With PBEsol, we obtain for a (100)-oriented surface of ordered PtGe0.5Si0.5 in Pmn21 (7.3 Å film) a near-Fermi-level density of states (DOS, window half-width ≈ 0.2 eV) of 0.429 states/eV per atom.
With LDA, we obtain for a two-dimensional (2D) nanosheet of ordered Mo0.5W0.5S2 in C2/m (2 layers) an electron affinity χ of 4.38 eV.
With PET-OMAD-S (machine-learned potential), we obtain for a neutral Se-on-Pb antisite (site 2 of 2) in Pb3SSe2 in Immm (30-atom cell, from the pure elements) a formation energy of 1.96 eV.
With LDA+U, we obtain for Zn4SO3 in P-43m (remark: doubtful: it includes the strain energy of another functional's geometry) an enthalpy of mixing ΔH_mix from the F-43m end members ZnO and ZnS of 81.55 meV per atom.
With r²SCAN, we obtain for the (100) surface of BiSi2NbO8 in I-4m2 (6.8 Å film) an ionisation energy of 6.91 eV.
With revPBE, we obtain for the Fe_Ir defect in fcc iridium in Fm-3m (1 in 27) a near-Fermi-level density of states (DOS, window half-width ≈ 0.4 eV) of 0.898 states/eV per atom, a degree of spin polarisation around EF of 5.28 %, a net μ_spin per cell of 1.838 μ_B and a largest on-site spin moment of 2.493 μ_B.
Calculations on a slab model of the (110) surface of HgNi2Si (about 8 Å thick (on the ordered crystal's own axes), with Mg for the outermost Hg) with PBE yield a ⟨dNN⟩ of 2.415 angstrom, a height difference Δz between the highest and lowest atoms of 6.285 angstrom and a first-neighbor distance from a substitutional site to the film's host atoms of 2.851 angstrom.
With PBE+D3(BJ), we obtain for a two-dimensional (2D) nanosheet of InSb3Te6 in Cm (2 layers) a ⟨dNN⟩ of 2.984 angstrom, a height difference Δz between the highest and lowest atoms of 17.28 angstrom and a mean layer spacing of 9.950 angstrom.
Calculations on Cu3Au-type Au3Pd with PET-MAD-S 1.6 (machine-learned potential) yield a K0 of 119 GPa.
Calculations on a two-dimensional (2D) nanosheet of ordered GeTe0.5Se0.5 in Pmc21 (3 layers) with LDA (remark: doubtful) yield an electron band mass of 0.18 m_e.
Experiment gives CuF2 (P21/c) a volume of 11.57 Å³/atom (diffraction). With PBEsol, we obtain for monoclinic cupric fluoride in P21/c a mean atomic volume of 11.2 Å³/atom.
Calculations on a two-dimensional (2D) nanosheet of ordered Sn0.5Ge0.5STe0.75Se0.25 with PBE+D3(BJ) (remark: doubtful) yield an electron work function of 5.10 eV.
Calculations on WMo2Si6 in Immm with PBEsol yield a near-Fermi-level density of states (DOS, window half-width ≈ 0.2 eV) of 0.084 states/eV per atom.
Calculations on the Ge_P defect (site 2 of 2) in As2B5P3 in Imm2 (1 in 9) with r²SCAN yield an a-axis length of 3.287 angstrom, a unit-cell edge length b of 16.45 angstrom, a cell length c of 4.645 angstrom, an average bond length at the dopant site (4 nearest neighbors) of 2.073 angstrom and a relative change in volume per atom of 0.992 %.
Calculations on the Sn_Al defect in Al4CuPt in I422 (1 in 16) with PBEsol yield a substitution energy E_sub of 0.45 eV.
With PET-OMAD-S (machine-learned potential), we obtain for Nb3TiZr2 in P-6m2 a K0 of 126 GPa.
Calculations on ordered Hf0.5Zr0.5S2 in C2/m with HSE06@PBE yield a calculated smallest direct gap of 1.913 eV.
With HSE06, we obtain for Al3As4In3PSb in Cm (remark: doubtful: it includes the strain energy of another functional's geometry) an enthalpy of mixing ΔH_mix from the Cm end members In6SbAs4P and Al6SbAs4P of 2.767 meV per atom.
Calculations on the Al_Mg defect (next to 1 S and 3 Te) in Mg3S2Te in P3m1 (1 in 12) with PET-OMat-S (machine-learned potential) yield a substitution energy E_sub of 1.34 eV.
As measured, CrBr3 (R-3) has a volume of 25.74 Å³/atom (diffraction). Calculations on rhombohedral chromium(III) bromide with rev-vdW-DF2 yield a mean atomic volume of 26.3 Å³/atom.
Calculations on a (11-20)-oriented surface of Al2NP in P3m1 (5.2 Å film) with HSE06 yield a calculated energy gap of 2.30 eV.
Calculations on NbSSe in P-6m2 with PBE+D3(BJ) yield an a-axis length of 3.358 angstrom and a cell length c of 11.82 angstrom.
With PBE, we obtain for the Ti_Ir^0 defect in IrO4Ti in I-4m2 (30-atom cell) an average outward relaxation of the first-neighbor shell around the defect of -0.028 angstrom and a greatest distance moved by any host atom of 0.078 angstrom.
With PET-OMat-S (machine-learned potential), we obtain for AlGa2In3P6 in Pm a Voigt–Reuss–Hill shear modulus of 37.16 GPa, a Young's modulus (Voigt–Reuss–Hill average) of 94.41 GPa, an ω_max(Γ) of the simulation cell of 399.7 cm^-1, an enthalpy of mixing ΔH_mix from the Pm end members Ga5AlP6 and In5AlP6 of 12.86 meV per atom, a Poisson's ratio (Voigt–Reuss–Hill average) of 0.270 and a hardness (Vickers, empirical estimate) of 5.611 GPa.